Crystal & Space group & Case & observed & Method & Remark & Result \\
\hline
Al$_{3}$Zr & Fmmm & - & Al3Zr (I4/mmm): volume 17.26 Å³/atom (diffraction) & SevenNet-0 (machine-learned potential) & - & cell volume per atom 17.5 Å³/atom \\
rock-salt PbS & - & (001) facet, 9.0-Å-thick slab & PbS (Fm-3m): ionisation energy 5 eV (photoemission threshold) & GGA-PBEsol & - & ionization potential 4.42 eV \\
TiO$_{2}$ & P3$_{2}$21 & - & TiO2 (anatase, I41/amd): smallest direct gap 3.5 eV & HSE06 hybrid DFT & - & calculated direct gap E$_{g}$,dir 5.149 eV \\
RuLi$_{2}$Sb$_{2}$ & Cmcm & - & - & SCAN & - & density of states N(E) averaged over approximately E$_{F}$ ± 0.4 eV 0.432 states/eV per atom \\
PdFe & R-3m & (11-20) facet, 6.7-Å-thick slab & - & DFT-LDA & - & magnetization M 1.64 μB/atom \\
MgZnO2 & P4/mmm & (110) surface, 6.4 Å film & - & PET-OMAD-S (machine-learned potential) & - & surface energy σ 0.82 J m⁻² \\
WSiC$_{2}$ & R3m & Al$_\text{Si}$, 1 in every 7 substituted & - & GGA-PBE & doubtful: it includes the strain energy of another functional's geometry & substitutional energy -0.03 eV \\
1T-HfS$_{2}$ & - & nanosheet, 4 layers thick & - & PBE+D3(BJ) & - & ionization potential 6.31 eV \\
BiYSSe$_{2}$ & R3m & - & - & PET-OMat-S+D3(BJ) (machine-learned potential) & - & cell volume per atom 26.9 Å³/atom \\
bcc Fe & Im-3m & (001) facet, 21.2-Å-thick slab & - & GGA-PBE & - & density of states N(E) averaged over approximately E$_{F}$ ± 0.2 eV 1.045 states/eV per atom; DOS spin polarization near E$_{F}$ 10.32 %; largest local magnetic moment (spin contribution) 2.940 μ_B \\
Ag$_{2}$K$_{2}$SiGeO$_{6}$ & C2 & Zn$_\text{Ag}$ (site 2 of 2), 1 in every 6 substituted & - & GGA-PBEsol & - & length of lattice vector a 6.033 Å; lattice parameter b 10.92 Å; c 5.306 Å; mean distance between the dopant and its 2 nearest neighbours 1.860 Å; lattice volume change on a per-atom basis -0.854 % \\
K$_{2}$Na$_{2}$H$_{3}$Cl & I4/mmm & - & - & GGA-PBEsol & - & direction-averaged hole mass m$_{h}$ (harmonic mean) 1.111 m₀; highest zone-center phonon frequency of the computed cell 813.3 1/cm \\
Ta2AsP & Imm2 & (010) surface, 3.4 Å film & - & GGA-PBE & - & ionization potential 4.81 eV \\
ScSnSe2I & I-4m2 & (100) surface, 4.5 Å film & - & BLYP & doubtful: it includes the strain energy of another functional's geometry & surface energy σ 0.08 J m⁻² \\
Zn$_{2}$Sc & I4$_{1}$/amd & - & - & GGA-PBE & - & formation enthalpy -0.24 eV atom⁻¹ \\
cubic TiSrO$_{3}$ & - & Ga$_\text{Ti}$, 1 in every 8 substituted & - & r2SCAN meta-GGA & - & substitutional energy 6.08 eV \\
Ba4HgCdSn2(10-10) & R-3m & 6.9-Å-thick slab & - & GGA-PBE & - & mean nearest-neighbor separation 3.451 Å; vertical distance between the film's topmost and bottommost nuclei 4.791 Å; separation of the closest pair of atoms 3.353 Å \\
Ge2SbAuTe5 & P3m1 & (11-20) surface, 6.3 Å film & - & GGA-PBE & - & mean nearest-neighbor separation 2.730 Å; vertical distance between the film's topmost and bottommost nuclei 4.341 Å; separation of the closest pair of atoms 2.620 Å \\
CrB-type CaSi & - & - & a = 4.59, b = 10.795, c = 3.91 Å (diffraction, on the paper's own axes) & GGA-PBEsol & - & length of lattice vector a 4.479 Å; lattice parameter b 10.66 Å; c 3.865 Å \\
BiSbSeTe$_{2}$ & R3m & Ge$_\text{Sb}$, 25% Ge-doped & - & revPBE & - & calculated electronic gap between occupied and empty levels 0.000 eV \\
Al$_{4}$SbPAs$_{2}$ & Pm & - & - & PBE+D3(BJ) & - & calculated maximum gap around the Fermi energy 0.670 eV; calculated electronic gap between occupied and empty levels 0.670 eV \\
Sn2Si2GeC3 & Cm & - & - & GGA-PBE & - & theoretical density 5.157 g/cm³; mean nearest-neighbor separation 1.926 Å; length of lattice vector a 13.30 Å; lattice parameter b 3.298 Å; c 6.354 Å; lattice angle β of the conventional cell 111.6 degrees \\
Ge2SSe & P21/m & - & - & rev-vdW-DF2 & - & direction-averaged hole mass m$_{h}$ (harmonic mean) 0.473 m₀ \\
AlGa$_{10}$SbP$_{12}$ & P1 & - & - & PET-OMAD-S (machine-learned potential) & - & cell volume per atom 20.7 Å³/atom \\
ZnMg$_{2}$O$_{3}$ & P-3m1 & S$_\text{O}$ (next to 6 Mg), 1 in every 27 substituted & - & PBEsol0 & - & calculated maximum gap around the Fermi energy 4.620 eV; calculated electronic gap between occupied and empty levels 4.620 eV \\
Al$_{3}$Hf & C2/m & V$_\text{Al}^{0}$ (site 2 of 3), 32-atom host supercell & - & GGA-PBEsol & - & density of states N(E) averaged over approximately E$_{F}$ ± 0.4 eV 0.312 states/eV per atom \\
Ti2SiGe3 & P2/c & (001) surface, 4.3 Å film & - & GGA-PBEsol & - & mean nearest-neighbor separation 2.543 Å; vertical distance between the film's topmost and bottommost nuclei 2.425 Å; separation of the closest pair of atoms 2.409 Å \\
Fe$_{2}$Li$_{2}$CS & P4mm & As$_\text{C}$, 1 in every 4 substituted & - & RPBE & doubtful & density of states N(E) averaged over approximately E$_{F}$ ± 0.4 eV 0.432 states/eV per atom \\
InAgCs$_{2}$BrCl$_{5}$ & I4mm & - & - & GGA-PBEsol & doubtful & direction-averaged hole mass m$_{h}$ (harmonic mean) 0.548 m₀ \\
Cd$_{3}$Ir$_{3}$ThLa$_{2}$ & Amm2 & - & - & r2SCAN meta-GGA & - & average distance from La to its 11 nearest neighbors 3.261 Å \\
Sn$_{4}$SiGeN$_{8}$ & Pm & Al$_\text{Sn}$ (site 3 of 4), 25% Al-doped & - & GGA-PBE & doubtful & net spin magnetisation per cell 0.485 μ_B; largest local magnetic moment (spin contribution) 0.085 μ_B \\
Bi$_{2}$Ni & C2/m & (001) facet, 5.5-Å-thick slab & - & GGA-PBEsol & - & density of states N(E) averaged over approximately E$_{F}$ ± 0.2 eV 0.511 states/eV per atom \\